| Formula | Space group | Case | experimental value | Theory | Remark | Result |
|---|---|---|---|---|---|---|
| Pt2TiO6 | C2/m | temperature: 300 | - | HSE06 hybrid DFT | - | lattice thermal conductivity in its best direction at 300 K by the Boltzmann equation in HSE06 40.25 W/(m K); mean lattice thermal conductivity with one isotope of each element at 300 K by the Boltzmann equation in HSE06 18.63 W/(m K); share of the heat-carrying phonons' scattering that is by four-phonon collisions at 300 K by the Boltzmann equation in HSE06 13.7 %; free path beyond which half of the heat is carried at 300 K by the Boltzmann equation in HSE06 66.0 nm; lattice thermal conductivity along a at 300 K by the Boltzmann equation in HSE06 9.59 W/(m K); lattice thermal conductivity along b at 300 K by the Boltzmann equation in HSE06 40.25 W/(m K) |
| orthorhombic Co₂NiCaO₆ | Cmcm | - | - | HSE06 hybrid DFT | - | lattice thermal conductivity in its best direction at 300 K by the Boltzmann equation in HSE06 57.55 W/(m K) |
| orthorhombic Ga₂ZnGeN₄ | Pmn2₁ | temperature: 300 | - | HSE06 hybrid DFT | - | lattice thermal conductivity in its best direction at 300 K by the Boltzmann equation in HSE06 96.50 W/(m K); mean lattice thermal conductivity with one isotope of each element at 300 K by the Boltzmann equation in HSE06 100.39 W/(m K); share of the heat-carrying phonons' scattering that is by four-phonon collisions at 300 K by the Boltzmann equation in HSE06 3.2 %; free path beyond which half of the heat is carried at 300 K by the Boltzmann equation in HSE06 566.7 nm; lattice thermal conductivity along a at 300 K by the Boltzmann equation in HSE06 89.11 W/(m K); lattice thermal conductivity along b at 300 K by the Boltzmann equation in HSE06 90.75 W/(m K) |
| monoclinic MnBi₂O₄ | P2₁/c | temperature: 300 | - | HSE06 hybrid DFT | without scattering by spins | lattice thermal conductivity in its best direction at 300 K by the Boltzmann equation in HSE06 1.90 W/(m K); mean lattice thermal conductivity with one isotope of each element at 300 K by the Boltzmann equation in HSE06 1.38 W/(m K); lattice thermal conductivity along a at 300 K by the Boltzmann equation in HSE06 1.65 W/(m K); lattice thermal conductivity along b at 300 K by the Boltzmann equation in HSE06 1.13 W/(m K); lattice thermal conductivity along c at 300 K by the Boltzmann equation in HSE06 1.41 W/(m K) |
| w-AlN | - | temperature: 300 | thermal conductivity = 170 W/(m K) (manufacturer's data) | HSE06 hybrid DFT | - | lattice thermal conductivity in its best direction at 300 K by the Boltzmann equation in HSE06 343.51 W/(m K); mean lattice thermal conductivity with one isotope of each element at 300 K by the Boltzmann equation in HSE06 333.26 W/(m K); share of the heat-carrying phonons' scattering that is by four-phonon collisions at 300 K by the Boltzmann equation in HSE06 2.0 %; free path beyond which half of the heat is carried at 300 K by the Boltzmann equation in HSE06 259.5 nm; lattice thermal conductivity along a at 300 K by the Boltzmann equation in HSE06 343.51 W/(m K); lattice thermal conductivity along b at 300 K by the Boltzmann equation in HSE06 343.51 W/(m K) |
| SnSi2N2 | Cmc21 | temperature: 300 | - | HSE06 hybrid DFT | - | lattice thermal conductivity in its best direction at 300 K by the Boltzmann equation in HSE06 61.35 W/(m K); mean lattice thermal conductivity with one isotope of each element at 300 K by the Boltzmann equation in HSE06 51.18 W/(m K); share of the heat-carrying phonons' scattering that is by four-phonon collisions at 300 K by the Boltzmann equation in HSE06 4.0 %; free path beyond which half of the heat is carried at 300 K by the Boltzmann equation in HSE06 252.0 nm; lattice thermal conductivity along a at 300 K by the Boltzmann equation in HSE06 35.53 W/(m K); lattice thermal conductivity along b at 300 K by the Boltzmann equation in HSE06 45.15 W/(m K) |
| rock-salt NiO | - | temperature: 300 | thermal conductivity = 20 W/(m K) (ceramic, 300 K, 11.5% porosity), thermal conductivity = 30 W/(m K) (300 K) | HSE06 hybrid DFT | without scattering by spins | lattice thermal conductivity in its best direction at 300 K by the Boltzmann equation in HSE06 39.50 W/(m K); mean lattice thermal conductivity with one isotope of each element at 300 K by the Boltzmann equation in HSE06 40.91 W/(m K); lattice thermal conductivity along a at 300 K by the Boltzmann equation in HSE06 39.50 W/(m K); lattice thermal conductivity along b at 300 K by the Boltzmann equation in HSE06 39.50 W/(m K); lattice thermal conductivity along c at 300 K by the Boltzmann equation in HSE06 39.50 W/(m K) |
| wurtzite ZnO | P63mc | temperature: 300 | thermal conductivity = 42 W/(m K) (in the basal plane, 295 K, time-domain thermoreflectance) | HSE06 hybrid DFT | - | lattice thermal conductivity in its best direction at 300 K by the Boltzmann equation in HSE06 58.63 W/(m K); mean lattice thermal conductivity with one isotope of each element at 300 K by the Boltzmann equation in HSE06 62.93 W/(m K); share of the heat-carrying phonons' scattering that is by four-phonon collisions at 300 K by the Boltzmann equation in HSE06 12.0 %; free path beyond which half of the heat is carried at 300 K by the Boltzmann equation in HSE06 189.3 nm; lattice thermal conductivity along a at 300 K by the Boltzmann equation in HSE06 55.74 W/(m K); lattice thermal conductivity along b at 300 K by the Boltzmann equation in HSE06 55.74 W/(m K) |
| rock-salt MgO | - | temperature: 300, grain: 1 | thermal conductivity = 37.7 W/(m K) (298 K) | HSE06 hybrid DFT | - | lattice thermal conductivity in its best direction at 300 K by the Boltzmann equation in HSE06 54.38 W/(m K); mean lattice thermal conductivity with one isotope of each element at 300 K by the Boltzmann equation in HSE06 61.10 W/(m K); share of the heat-carrying phonons' scattering that is by four-phonon collisions at 300 K by the Boltzmann equation in HSE06 10.0 %; free path beyond which half of the heat is carried at 300 K by the Boltzmann equation in HSE06 42.7 nm; lattice thermal conductivity along a at 300 K by the Boltzmann equation in HSE06 54.38 W/(m K); lattice thermal conductivity along b at 300 K by the Boltzmann equation in HSE06 54.38 W/(m K) |
| NaY2Hf4C2N5 | R-3m | temperature: 300 | - | HSE06 hybrid DFT | - | lattice thermal conductivity in its best direction at 300 K by the Boltzmann equation in HSE06 20.39 W/(m K); mean lattice thermal conductivity with one isotope of each element at 300 K by the Boltzmann equation in HSE06 14.90 W/(m K); share of the heat-carrying phonons' scattering that is by four-phonon collisions at 300 K by the Boltzmann equation in HSE06 8.3 %; free path beyond which half of the heat is carried at 300 K by the Boltzmann equation in HSE06 26.4 nm; lattice thermal conductivity along a at 300 K by the Boltzmann equation in HSE06 20.39 W/(m K); lattice thermal conductivity along b at 300 K by the Boltzmann equation in HSE06 20.39 W/(m K) |
| tetragonal SnZnAg₂S₄ | I4̄2m | - | - | HSE06 hybrid DFT | - | lattice thermal conductivity in its best direction at 300 K by the Boltzmann equation in HSE06 2.30 W/(m K) |
| Mg2AlVO6 | R3 | temperature: 300, grain: 20 | - | HSE06 hybrid DFT | - | lattice thermal conductivity in its best direction at 300 K by the Boltzmann equation in HSE06 8.30 W/(m K); mean lattice thermal conductivity with one isotope of each element at 300 K by the Boltzmann equation in HSE06 8.15 W/(m K); share of the heat-carrying phonons' scattering that is by four-phonon collisions at 300 K by the Boltzmann equation in HSE06 4.7 %; free path beyond which half of the heat is carried at 300 K by the Boltzmann equation in HSE06 31.7 nm; lattice thermal conductivity along a at 300 K by the Boltzmann equation in HSE06 8.30 W/(m K); lattice thermal conductivity along b at 300 K by the Boltzmann equation in HSE06 8.30 W/(m K) |
| rhombohedral RhAlO₃ | R3c | temperature: 300 | - | HSE06 hybrid DFT | - | lattice thermal conductivity in its best direction at 300 K by the Boltzmann equation in HSE06 40.53 W/(m K); mean lattice thermal conductivity with one isotope of each element at 300 K by the Boltzmann equation in HSE06 37.96 W/(m K); share of the heat-carrying phonons' scattering that is by four-phonon collisions at 300 K by the Boltzmann equation in HSE06 2.5 %; free path beyond which half of the heat is carried at 300 K by the Boltzmann equation in HSE06 97.9 nm; lattice thermal conductivity along a at 300 K by the Boltzmann equation in HSE06 36.64 W/(m K); lattice thermal conductivity along b at 300 K by the Boltzmann equation in HSE06 36.64 W/(m K) |
| ScGaO3 | P63cm | temperature: 300 | - | HSE06 hybrid DFT | - | lattice thermal conductivity in its best direction at 300 K by the Boltzmann equation in HSE06 12.12 W/(m K); mean lattice thermal conductivity with one isotope of each element at 300 K by the Boltzmann equation in HSE06 12.08 W/(m K); share of the heat-carrying phonons' scattering that is by four-phonon collisions at 300 K by the Boltzmann equation in HSE06 3.9 %; free path beyond which half of the heat is carried at 300 K by the Boltzmann equation in HSE06 53.3 nm; lattice thermal conductivity along a at 300 K by the Boltzmann equation in HSE06 11.77 W/(m K); lattice thermal conductivity along b at 300 K by the Boltzmann equation in HSE06 11.77 W/(m K) |
| orthorhombic VTlTeO₆ | Ima2 | temperature: 300 | - | HSE06 hybrid DFT | - | lattice thermal conductivity in its best direction at 300 K by the Boltzmann equation in HSE06 2.43 W/(m K); mean lattice thermal conductivity with one isotope of each element at 300 K by the Boltzmann equation in HSE06 1.74 W/(m K); share of the heat-carrying phonons' scattering that is by four-phonon collisions at 300 K by the Boltzmann equation in HSE06 12.2 %; free path beyond which half of the heat is carried at 300 K by the Boltzmann equation in HSE06 2.3 nm; lattice thermal conductivity along a at 300 K by the Boltzmann equation in HSE06 2.43 W/(m K); lattice thermal conductivity along b at 300 K by the Boltzmann equation in HSE06 1.62 W/(m K) |
| monoclinic V₂CdMg₂O₈ | P2₁/c | temperature: 300 | - | HSE06 hybrid DFT | - | lattice thermal conductivity in its best direction at 300 K by the Boltzmann equation in HSE06 2.28 W/(m K); mean lattice thermal conductivity with one isotope of each element at 300 K by the Boltzmann equation in HSE06 1.81 W/(m K); share of the heat-carrying phonons' scattering that is by four-phonon collisions at 300 K by the Boltzmann equation in HSE06 14.8 %; free path beyond which half of the heat is carried at 300 K by the Boltzmann equation in HSE06 14.1 nm; lattice thermal conductivity along a at 300 K by the Boltzmann equation in HSE06 1.58 W/(m K); lattice thermal conductivity along b at 300 K by the Boltzmann equation in HSE06 1.55 W/(m K) |